| compound | space group | system | method | remark | result | experiment |
|---|---|---|---|---|---|---|
| rhombohedral SnAlPtIrHf2Li2 | R3m | temperature: 300, doping: 20 | r²SCAN | - | n-type Fermi surface complexity factor N_v*K* at 10²⁰ cm⁻³ and 300 K 4.2; best-to-worst-axis S²σ ratio at 300 K, at the electron concentration that maximises the best-axis S²σ 2.9; complexity factor (p-type, 10²⁰ carriers/cm³, 300 K) 9.1; peak σS² along the most favourable axis relative to σS² along the least favourable axis at equal p-type doping (300 K) 1.2 | - |
| triclinic TiZr2O6 | P-1 | (-111) slab | r²SCAN | - | surface energy γ 0.80 J/m^2 | - |
| orthorhombic Al2GaCuO5 | Pnma | - | r²SCAN | - | volume per atom 10.1 Å3/atom | - |
| orthorhombic MnHoPS | Pmn21 | - | r2SCAN+rVV10 | - | volume per atom 21.6 Å3/atom | - |
| orthorhombic SnGaAgO2 | Pca21 | - | r2SCAN+rVV10 | - | calculated E_gap 0.00 eV | - |
| La2AlWN5 | P21/m | - | r²SCAN | - | magnetic moment per atom 0.00 μB per atom | - |
| orthorhombic MoB | - | - | r²SCAN | - | volume per atom 10.3 Å3/atom | MoB (I41/amd): volume = 10.23 Å³/atom (diffraction) |
| orthorhombic Ta5LaN4 | Pca21 | - | r²SCAN | - | magnetic moment per atom 0.00 μB per atom | - |
| chalcopyrite GaLiTe2 | - | - | r2SCANh | - | volume per atom 29.9 Å3/atom | - |
| trigonal WTl2O6 | P321 | - | B3LYP | - | volume per atom 13.7 Å3/atom | - |
| rhombohedral Al2Sb3F15 | R3 | - | HSE | - | calculated E_gap 6.40 eV | - |
| orthorhombic MnThSi2 | Cmcm | double counting: fixed, bands: r2scan, kelvin: 600 | r2SCAN+DMFT at 600 K with a fixed double counting | - | DMFT magnetic-ion character of the band-edge states (lesser of the two edge values, 0 if there is no gap or a broad band defines it) 0.00 % | - |
| Ni2Au2Se5 | P21/m | - | r2SCAN+rVV10 | the magnetic order is undecided | maximum local magnetic moment 0.70 μB; magnetisation μ_0M 0.02 T; magnitude of the spin polarization at the Fermi level 33 % | - |
| triclinic Cr8InCd3AsSe3S12 | P1 | - | r²SCAN | - | maximum local magnetic moment 2.85 μB; magnetisation μ_0M 0.50 T; energy of the lowest non-ferromagnetic order relative to the ferromagnetic state 9 meV per magnetic atom | - |
| orthorhombic SnZr6Si2 | Pnma | - | r²SCAN | - | volumetric mass density 6.35 g/cm^3; signed distance to the hull of all other phases (positive above) 133 meV atom⁻¹; crystal binding energy relative to isolated atoms 5.81 eV/atom; density of states at the Fermi level 0.78 per eV per atom | - |
| Mg3SbN | Pm-3m | - | diffusion Monte Carlo on cohesion (with LDA's fixed nodes) | - | cohesive energy E_coh from diffusion quantum Monte Carlo 3.12 eV/atom | - |
| triclinic Ni2Y2O5 | P-1 | - | r2SCAN+U | - | volume per atom 12.4 Å3/atom | - |
| tetragonal InCu6P3 | P4/nmm | - | r2SCAN+rVV10 | - | volumetric mass density 6.81 g/cm^3; signed distance to the hull of all other phases (positive above) 47 meV atom⁻¹; crystal binding energy relative to isolated atoms 3.90 eV/atom; density of states at the Fermi level 0.35 per eV per atom | - |
| monoclinic V2GaO4 | P2/c | - | r2SCAN+U | - | volume per atom 10.6 Å3/atom | - |
| NaCl-type AgI | - | - | r2SCAN+rVV10 | - | shear modulus 13 GPa; elastic modulus (E) 36 GPa | AgI (β, P63mc): shear modulus = 4.4 GPa, Young's modulus = 12 GPa |
| LiBaCl3 | Pnma | - | r2SCAN0 | - | calculated lowest direct bandgap 8.25 eV; volumetric mass density 3.39 g/cm^3; signed distance to the hull of all other phases (positive above) 12 meV atom⁻¹ | - |
| monoclinic WZr2O7 | P21 | - | r2SCAN+rVV10 | - | volumetric mass density 6.59 g/cm^3; signed distance to the hull of all other phases (positive above) 33 meV atom⁻¹; crystal binding energy relative to isolated atoms 7.21 eV/atom | - |
| rhombohedral IrMgBa2O6 | R-3m | - | r²SCAN | - | shear modulus 57 GPa; elastic modulus (E) 148 GPa | - |
| YFeC | P42/mmc | - | GGA-PBEsol | - | shear modulus 69 GPa; elastic modulus (E) 177 GPa | - |
| hexagonal FeRe2B | P63/mmc | (10-12) slab | r²SCAN | - | work function Φ 4.84 eV | - |
| TbHfTaN4 | Pbca | - | r²SCAN | - | volumetric mass density 11.09 g/cm^3 | - |
| tetragonal Al4Au3Na | P4/mmm | - | r²SCAN | - | enthalpy of formation -0.41 eV/atom | - |
| Ca3GeS | Cmcm | - | r2SCAN+rVV10 | - | volumetric mass density 2.75 g/cm^3; signed distance to the hull of all other phases (positive above) 136 meV atom⁻¹; crystal binding energy relative to isolated atoms 4.05 eV/atom; density of states at the Fermi level 0.14 per eV per atom | - |
| triclinic Ta2CoS6 | P-1 | - | r2SCAN+rVV10 | - | calculated E_gap 0.21 eV | - |
| triclinic MoMn2MgO6 | P-1 | - | r2SCAN+U | - | volumetric mass density 4.72 g/cm^3; signed distance to the hull of all other phases (positive above) 64 meV atom⁻¹ | - |
| orthorhombic WTaNaN4 | Pmn21 | - | r2SCAN+rVV10 | - | magnetic moment per atom 0.00 μB per atom | - |
| CuHgO2 | C2/m | start: HSE06 | spin-polarised G0W0 from HSE06 (with r2SCAN+U's spin-orbit coupling added) | - | HSE06+G0W0 band gap with spin-orbit coupling 2.71 eV; conduction band edge spin splitting (HSE06+G0W0 with SOC) 0.00 eV; energy of the lowest unoccupied d state above the CBM (G0W0 on HSE06, with SOC) 0.75 eV | - |